{"compound": "Zn2Pb2Bi3As", "space_group": "C2", "method": "PET-OMAD-S (machine-learned potential)", "polycrystalline shear modulus in the Voigt-Reuss-Hill approximation [GPa]": 11.72, "Hill-averaged Young's modulus [GPa]": 31.87, "VRH Poisson's ratio": 0.360, "v_L (polycrystal) [km/s]": 2.602, "transverse elastic wave velocity in the polycrystal [km/s]": 1.217, "elastic Debye temperature θ_D [K]": 127.5}
{"compound": "wurtzite InAs", "space_group": "P63mc", "method": "PBEsol", "polycrystalline shear modulus in the Voigt-Reuss-Hill approximation [GPa]": 25.85, "Hill-averaged Young's modulus [GPa]": 67.11, "elastic tensor component C11 [GPa]": 92.71, "elastic tensor component C12 [GPa]": 41.52, "elastic tensor component C13 [GPa]": 30.42, "elastic tensor component C33 [GPa]": 108.2, "experiment": "InAs (F-43m): shear modulus = 29.5 GPa (isotropic average of measured elastic constants), Young's modulus = 74 GPa"}
{"compound": "NbVP₂", "space_group": "P-3m1", "method": "PET-OMat-S (machine-learned potential)", "polycrystalline shear modulus in the Voigt-Reuss-Hill approximation [GPa]": 103.0, "Hill-averaged Young's modulus [GPa]": 253.9, "elastic tensor component C11 [GPa]": 218.5, "elastic tensor component C12 [GPa]": 87.10, "elastic tensor component C13 [GPa]": 134.5, "elastic tensor component C33 [GPa]": 337.5}
{"compound": "BaIrNiAg", "space_group": "R3m", "method": "MACE-MPA-0 (machine-learned potential)", "polycrystalline shear modulus in the Voigt-Reuss-Hill approximation [GPa]": 23.45, "Hill-averaged Young's modulus [GPa]": 62.23, "elastic tensor component C11 [GPa]": 143.7, "elastic tensor component C12 [GPa]": 52.55, "elastic tensor component C13 [GPa]": 39.86, "elastic tensor component C33 [GPa]": 55.92}
{"compound": "SnSr₂Se₃", "space_group": "P-3m1", "method": "PET-OMat-S (machine-learned potential)", "polycrystalline shear modulus in the Voigt-Reuss-Hill approximation [GPa]": 26.05, "Hill-averaged Young's modulus [GPa]": 64.93, "elastic tensor component C11 [GPa]": 73.74, "elastic tensor component C12 [GPa]": 21.94, "elastic tensor component C13 [GPa]": 30.83, "elastic tensor component C33 [GPa]": 69.55}
{"compound": "Sn₂AlLiO₆", "space_group": "R3", "method": "SevenNet-0+D3(BJ) (machine-learned potential)", "polycrystalline shear modulus in the Voigt-Reuss-Hill approximation [GPa]": 78.07, "Hill-averaged Young's modulus [GPa]": 197.1, "elastic tensor component C11 [GPa]": 263.7, "elastic tensor component C12 [GPa]": 105.1, "elastic tensor component C13 [GPa]": 76.30, "elastic tensor component C33 [GPa]": 212.3}
{"compound": "Ga₃Sr₃Ge₂SbO₁₄", "space_group": "P321", "method": "SevenNet-l3i5 (machine-learned potential)", "polycrystalline shear modulus in the Voigt-Reuss-Hill approximation [GPa]": 40.52, "Hill-averaged Young's modulus [GPa]": 106.2, "elastic tensor component C11 [GPa]": 133.5, "elastic tensor component C12 [GPa]": 64.94, "elastic tensor component C13 [GPa]": 67.28, "elastic tensor component C33 [GPa]": 180.5}
{"compound": "ordered Cs₀.₂Rb₀.₄K₀.₄H", "space_group": "C2/m", "method": "r²SCAN", "polycrystalline shear modulus in the Voigt-Reuss-Hill approximation [GPa]": 8.86, "Hill-averaged Young's modulus [GPa]": 21.32, "VRH Poisson's ratio": 0.203, "v_L (polycrystal) [km/s]": 3.122, "transverse elastic wave velocity in the polycrystal [km/s]": 1.905}
{"compound": "LaSc2H3At6", "space_group": "Cm", "method": "PET-MAD-S 1.6+D3(BJ) (machine-learned potential)", "polycrystalline shear modulus in the Voigt-Reuss-Hill approximation [GPa]": 15.94, "Hill-averaged Young's modulus [GPa]": 40.55, "VRH Poisson's ratio": 0.272}
{"compound": "LiBa2CuO4", "space_group": "P4/mmm", "method": "PBEsol", "polycrystalline shear modulus in the Voigt-Reuss-Hill approximation [GPa]": 38.53, "Hill-averaged Young's modulus [GPa]": 101.2, "elastic tensor component C11 [GPa]": 183.2, "elastic tensor component C12 [GPa]": 33.47, "elastic tensor component C13 [GPa]": 52.57, "elastic tensor component C33 [GPa]": 171.6}
{"compound": "Ir₂Mo₅Ta", "space_group": "P-4m2", "method": "MACE-MPA-0 (machine-learned potential)", "polycrystalline shear modulus in the Voigt-Reuss-Hill approximation [GPa]": 80.46, "Hill-averaged Young's modulus [GPa]": 218.5, "elastic tensor component C11 [GPa]": 437.7, "elastic tensor component C12 [GPa]": 193.2, "elastic tensor component C13 [GPa]": 172.3, "elastic tensor component C33 [GPa]": 369.0}
{"compound": "SnGa₄As₂Se", "space_group": "I-42m", "method": "PBEsol", "polycrystalline shear modulus in the Voigt-Reuss-Hill approximation [GPa]": 31.95, "Hill-averaged Young's modulus [GPa]": 80.73, "elastic tensor component C11 [GPa]": 86.10, "elastic tensor component C12 [GPa]": 43.67, "elastic tensor component C13 [GPa]": 41.43, "elastic tensor component C33 [GPa]": 86.35}
{"compound": "Be2SrAs2", "space_group": "P-3m1", "method": "PET-MAD-S 1.6 (machine-learned potential)", "polycrystalline shear modulus in the Voigt-Reuss-Hill approximation [GPa]": 42.11, "Hill-averaged Young's modulus [GPa]": 104.0, "elastic tensor component C11 [GPa]": 131.7, "elastic tensor component C12 [GPa]": 21.52, "elastic tensor component C13 [GPa]": 36.77, "elastic tensor component C33 [GPa]": 136.5}
{"compound": "Ni₂Ir₂V", "space_group": "C2/m", "method": "PBEsol", "polycrystalline shear modulus in the Voigt-Reuss-Hill approximation [GPa]": 129.4, "Hill-averaged Young's modulus [GPa]": 338.8, "VRH Poisson's ratio": 0.309, "v_L (polycrystal) [km/s]": 5.608, "transverse elastic wave velocity in the polycrystal [km/s]": 2.950, "elastic Debye temperature θ_D [K]": 425.0}
{"compound": "Ga₂CuPSe₂", "space_group": "I-4m2", "method": "PET-OMat-S (machine-learned potential)", "polycrystalline shear modulus in the Voigt-Reuss-Hill approximation [GPa]": 33.76, "Hill-averaged Young's modulus [GPa]": 86.33, "elastic tensor component C11 [GPa]": 117.3, "elastic tensor component C12 [GPa]": 28.50, "elastic tensor component C13 [GPa]": 49.50, "elastic tensor component C33 [GPa]": 95.17}
{"compound": "ScGa2AlO6", "space_group": "R-3", "method": "PBEsol", "polycrystalline shear modulus in the Voigt-Reuss-Hill approximation [GPa]": 99.95, "Hill-averaged Young's modulus [GPa]": 253.3, "elastic tensor component C11 [GPa]": 381.9, "elastic tensor component C12 [GPa]": 145.1, "elastic tensor component C13 [GPa]": 84.44}
{"compound": "Zr6AuAg", "space_group": "Pm-3", "method": "EAM (force field)", "polycrystalline shear modulus in the Voigt-Reuss-Hill approximation [GPa]": 15.12, "Hill-averaged Young's modulus [GPa]": 43.17, "elastic tensor component C11 [GPa]": 178.2, "elastic tensor component C12 [GPa]": 59.10, "elastic tensor component C44 [GPa]": 2.90, "VRH Poisson's ratio": 0.427}
{"compound": "ZnCu₃Sc₂", "space_group": "P-3m1", "method": "PET-OMat-S (machine-learned potential)", "polycrystalline shear modulus in the Voigt-Reuss-Hill approximation [GPa]": 23.95, "Hill-averaged Young's modulus [GPa]": 66.18, "elastic tensor component C11 [GPa]": 129.8, "elastic tensor component C12 [GPa]": 85.28, "elastic tensor component C13 [GPa]": 65.26, "elastic tensor component C33 [GPa]": 146.9}
{"compound": "CuRhTe₄", "space_group": "P2/m", "method": "SevenNet-l3i5 (machine-learned potential)", "polycrystalline shear modulus in the Voigt-Reuss-Hill approximation [GPa]": 17.46, "Hill-averaged Young's modulus [GPa]": 44.87, "VRH Poisson's ratio": 0.285, "v_L (polycrystal) [km/s]": 2.794, "transverse elastic wave velocity in the polycrystal [km/s]": 1.533, "elastic Debye temperature θ_D [K]": 173.5}
{"compound": "AgCo₃C", "space_group": "Pm-3m", "method": "HSEsol", "remark": "doubtful", "polycrystalline shear modulus in the Voigt-Reuss-Hill approximation [GPa]": 98.11, "Hill-averaged Young's modulus [GPa]": 250.2, "elastic tensor component C11 [GPa]": 353.3, "elastic tensor component C12 [GPa]": 101.1, "elastic tensor component C44 [GPa]": 82.88, "VRH Poisson's ratio": 0.275}
{"compound": "Na2Ta2SeS3", "space_group": "P3m1", "method": "PET-OMat-S (machine-learned potential)", "polycrystalline shear modulus in the Voigt-Reuss-Hill approximation [GPa]": 44.33, "Hill-averaged Young's modulus [GPa]": 111.5, "elastic tensor component C11 [GPa]": 153.6, "elastic tensor component C12 [GPa]": 60.79, "elastic tensor component C13 [GPa]": 37.00, "elastic tensor component C33 [GPa]": 124.3}
{"compound": "InPt₂Y", "space_group": "Fm-3m", "method": "SevenNet-0 (machine-learned potential)", "polycrystalline shear modulus in the Voigt-Reuss-Hill approximation [GPa]": 11.78, "Hill-averaged Young's modulus [GPa]": 34.20, "elastic tensor component C11 [GPa]": 121.6, "elastic tensor component C12 [GPa]": 117.9, "elastic tensor component C44 [GPa]": 30.94, "VRH Poisson's ratio": 0.452}
{"compound": "NbTi₂HfN₄", "space_group": "Pmm2", "method": "PET-OMat-S (machine-learned potential)", "polycrystalline shear modulus in the Voigt-Reuss-Hill approximation [GPa]": 133.2, "Hill-averaged Young's modulus [GPa]": 342.8, "VRH Poisson's ratio": 0.286, "v_L (polycrystal) [km/s]": 7.294, "transverse elastic wave velocity in the polycrystal [km/s]": 3.991, "elastic Debye temperature θ_D [K]": 605.0}
{"compound": "CoPtIrTi", "space_group": "Pmmm", "method": "PET-OMat-S (machine-learned potential)", "polycrystalline shear modulus in the Voigt-Reuss-Hill approximation [GPa]": 145.2, "Hill-averaged Young's modulus [GPa]": 358.7, "VRH Poisson's ratio": 0.235, "v_L (polycrystal) [km/s]": 5.312, "transverse elastic wave velocity in the polycrystal [km/s]": 3.125, "elastic Debye temperature θ_D [K]": 429.9}
{"compound": "ScNa₂O₆I", "space_group": "R-3", "method": "rVV10", "polycrystalline shear modulus in the Voigt-Reuss-Hill approximation [GPa]": 63.77, "Hill-averaged Young's modulus [GPa]": 162.6, "elastic tensor component C11 [GPa]": 228.2, "elastic tensor component C12 [GPa]": 74.23, "elastic tensor component C13 [GPa]": 70.83}
{"compound": "PdRb₂F₃Br", "space_group": "Amm2", "method": "PBEsol", "polycrystalline shear modulus in the Voigt-Reuss-Hill approximation [GPa]": 9.38, "Hill-averaged Young's modulus [GPa]": 24.04, "VRH Poisson's ratio": 0.282, "v_L (polycrystal) [km/s]": 2.654, "transverse elastic wave velocity in the polycrystal [km/s]": 1.463}
{"compound": "Ca4PbO5", "space_group": "I4/m", "method": "PBEsol", "polycrystalline shear modulus in the Voigt-Reuss-Hill approximation [GPa]": 66.92, "Hill-averaged Young's modulus [GPa]": 167.2, "VRH Poisson's ratio": 0.249, "v_L (polycrystal) [km/s]": 6.221, "transverse elastic wave velocity in the polycrystal [km/s]": 3.596}
{"compound": "NbTa₂Si₂", "space_group": "P4/mbm", "method": "PET-OMat-S (machine-learned potential)", "polycrystalline shear modulus in the Voigt-Reuss-Hill approximation [GPa]": 93.67, "Hill-averaged Young's modulus [GPa]": 242.3, "elastic tensor component C11 [GPa]": 298.7, "elastic tensor component C12 [GPa]": 160.6, "elastic tensor component C13 [GPa]": 135.8, "elastic tensor component C33 [GPa]": 297.6}
{"compound": "In₂MgCa", "space_group": "Fm-3m", "method": "PBEsol", "polycrystalline shear modulus in the Voigt-Reuss-Hill approximation [GPa]": 20.92, "Hill-averaged Young's modulus [GPa]": 53.78, "elastic tensor component C11 [GPa]": 61.60, "elastic tensor component C12 [GPa]": 31.81, "elastic tensor component C44 [GPa]": 26.27, "VRH Poisson's ratio": 0.285}
{"compound": "Ir2Si", "space_group": "Fm-3m", "method": "PET-OMat-S (machine-learned potential)", "polycrystalline shear modulus in the Voigt-Reuss-Hill approximation [GPa]": 38.96, "Hill-averaged Young's modulus [GPa]": 111.2, "elastic tensor component C11 [GPa]": 409.1, "elastic tensor component C12 [GPa]": 175.5, "elastic tensor component C44 [GPa]": 14.59, "VRH Poisson's ratio": 0.427}
{"compound": "BeGaB", "space_group": "F-43m", "method": "HSE06", "polycrystalline shear modulus in the Voigt-Reuss-Hill approximation [GPa]": 125.0, "Hill-averaged Young's modulus [GPa]": 292.9, "elastic tensor component C11 [GPa]": 363.1, "elastic tensor component C12 [GPa]": 41.48, "elastic tensor component C44 [GPa]": 105.5, "VRH Poisson's ratio": 0.172}
{"compound": "MgEu₃Se₂Te₂", "space_group": "R3m", "method": "PET-OMat-S (machine-learned potential)", "polycrystalline shear modulus in the Voigt-Reuss-Hill approximation [GPa]": 22.70, "Hill-averaged Young's modulus [GPa]": 57.48, "elastic tensor component C11 [GPa]": 66.09, "elastic tensor component C12 [GPa]": 27.01, "elastic tensor component C13 [GPa]": 28.81, "elastic tensor component C33 [GPa]": 67.41}